[DFT (LDA)] B2 NiAl: density of states within about 0.4 eV of the Fermi level = 0.415 states/eV per atom
[DFT-PBEsol] Cd3PbSe4 in R3m: hole mass (harmonic mean over directions) = 0.708 m_e
[DFT-r2SCAN] InAsO3 in R3m: energy of formation = -1.55 eV per atom
[BLYP+D3(BJ)-ATM] Li2ZnSiTe4 in I-42m (remark: without LO-TO splitting): top optical phonon = 396 cm⁻¹
[rigid-ion Morse (force field)] Ca2MgO3 in P-3m1: lowest optical phonon at the zone centre (negative if imaginary) = 158.7 cm⁻¹
[DFT-PBEsol] Sn2PbSi in P-6m2, under uniaxial strain of -1% in the [0001] direction (remark: without LO-TO splitting): top optical phonon = 406 cm⁻¹
[DFT-PBEsol] CaZrIr2Al in I-4m2 (remark: without LO-TO splitting): top optical phonon = 320 cm⁻¹
[GW (G0W0 from r2SCAN)] Cd2Pb2SeTe3 in R3m, at the lattice parameters of Cd2Hg2SeTe3: calculated band gap = 1.17 eV
[DFT-HSE06] Sc4AsSe3 in Cmmm, ε_biax = +3% in the (001) plane: density of states within about 0.2 eV of the Fermi level = 0.405 states/eV per atom, energy relative to the unstrained cell = 17.68 meV/atom, mean in-plane stress, positive in tension = 4.508 GPa
[DFT-r2SCAN] Ba2LiAuAs2 in P-6m2, ε_biax = -2% in the (10-10) plane: calculated band gap = 0.00 eV
[DFT-PBEsol] rock salt CsF in Fm-3m, ε_biax = +1.5% in the (001) plane: volume = 26.8 Å³ per atom [observed: unstrained CsF (Fm-3m): volume = 27.11 Å³/atom (diffraction)]
[MS1] Mg2BC2 in I4/mmm: density of states within about 0.4 eV of the Fermi level = 0.186 states/eV per atom
[DFT-r2SCAN] La4As in Pm-3m: energy of formation = -0.46 eV per atom
[DFT-PBEsol] Ba2ZnWO6 in Fm-3m: shear modulus (Hill average) = 62.70 GPa, Young's modulus (Hill average) = 164.2 GPa, elastic constant C11 = 197.7 GPa, elastic constant C12 = 116.1 GPa, elastic constant C44 = 83.67 GPa
[r2SCAN+SOC] Sc2GaSi2 in P4/mbm: volume = 17.3 Å³ per atom
[DFT-r2SCAN] Cd4SnSiO8 in P2/m: highest zone-centre vibration of the computed cell = 792.8 cm⁻¹
[DFT-PBEsol] CdZnGeSe4 in I-4, +2.4% uniaxial strain along [100]: lowest optical phonon at the zone centre (negative if imaginary) = 61.71 cm⁻¹
[DFT-HSE06] B3 MgSe, ε_biax = +0.8% in the (001) plane: calculated smallest direct gap = 3.588 eV [observed: unstrained MgSe (zincblende, F-43m): band gap = 4.0 eV]
[BEEF-vdW] Ti2N2O in C2/m: calculated band gap = 0.62 eV
[SCAN] MgS2 in Pa-3: calculated band gap = 2.89 eV
[AM05] VSe in Pnma: volume = 15.1 Å³ per atom [observed: VSe (P63/mmc): volume = 16.59 Å³/atom (diffraction)]
[WC] InAlPSb in R3m: density of states within about 0.2 eV of the Fermi level = 0.069 states/eV per atom
[DFT-PBEsol] TiCoSi in P-62m, under uniaxial strain of -1.2% in the [11-20] direction (remark: without LO-TO splitting): top optical phonon = 453 cm⁻¹
[DFT-r2SCAN] MgInAlSe4 in I-4, ε_biax = +0.5% in the (110) plane: volume = 27.7 Å³ per atom
[GW (G0W0 from r2SCAN)] Na2InGaH4 in Amm2, under uniaxial strain of +1.6% in the [001] direction: calculated band gap = 1.96 eV
[DFT-HSE06] Na4ZnAs2 in R-3m: calculated band gap = 1.20 eV
[DFT (LDA)] WMoRu4Ir2 in Amm2: density of states within about 0.2 eV of the Fermi level = 0.650 states/eV per atom
[HISS] NbRh in P2/m: density of states within about 0.2 eV of the Fermi level = 0.721 states/eV per atom
[DFT (LDA)] MnAu2Ga in Fm-3m: net moment = 0.97 μB per atom
[GFN1-xTB (tight binding)] 3R-NbSe2, (0001) plane strained biaxially by +1%, remaining dimensions unchanged (remark: doubtful: it relaxed to a cell whose proportions differ from the given one's by over 8%): lowest optical phonon at the zone centre (negative if imaginary) = 88.15 cm⁻¹
[GW (G0W0 from r2SCAN)] Y2AlInI8 in P-1: calculated smallest direct gap = 2.153 eV
[PBEsol+DMFT] Ru2Al3 in I4/mmm, under uniaxial strain of -2% in the [100] direction: largest lasting moment of a d shell in the paramagnet = 0.021 μB, largest instantaneous moment of a d shell = 1.359 μB, mass enhancement of the quasiparticles = 1.081